DFT results

| compound | space group | case | method | volume per atom [Å^3/atom] | observed |
|---|---|---|---|---|---|
| tetragonal VPd3Cu2 | P4/mmm | - | MS-PBEl | 13.4 | - |
| trigonal RbKZn2P2 | P-3m1 | - | PET-OMat-S (machine-learned potential) | 26.0 | - |
| chalcopyrite AgInTe2 | - | +2.25% uniaxial strain along [110] | r2SCAN+rVV10 | 33.6 | unstrained AgInTe2 (I-42d): volume 33.02 Å³/atom (diffraction) |
| monoclinic Sc4SbTe4 | C2/m | - | GGA-PBEsol | 26.6 | - |
| trigonal La2Tl2SSe3 | P3m1 | - | r²SCAN | 31.7 | - |
| rhombohedral GaAl3AsSb3 | R3m | - | r²SCAN | 27.6 | - |
| InS | R-3m | -1% biaxial strain in the (0001) plane | LDA | 24.9 | unstrained InS (Pnnm): volume 23.29 Å³/atom (diffraction) |
| tetragonal MoSiSb | I4mm | - | TM | 16.6 | - |
| tetragonal SrAgCuSi2 | I-4m2 | - | HSE | 19.0 | - |
| orthorhombic Sr3SSe2 | Immm | - | HISS | 29.5 | - |
| KAgF2 | P63/mmc | -1.5% biaxial strain in the (11-20) plane | vdW-DF-cx | 16.5 | - |
| BaMgF2 | R-3m | - | SOGGA | 22.9 | - |
| SnGe2C | R3m | - | GGA-PBEsol | 19.2 | - |
| orthorhombic YScGa2 | Amm2 | - | r2SCAN+SOC | 22.0 | - |
| ZnGeP2 | P-4m2 | - | vdW-DF-cx | 19.9 | ZnGeP2 (I-42d): volume 20.05 Å³/atom (diffraction) |
| orthorhombic TiCoIrAl | Pmmm | - | PET-OMat-S (machine-learned potential) | 13.7 | - |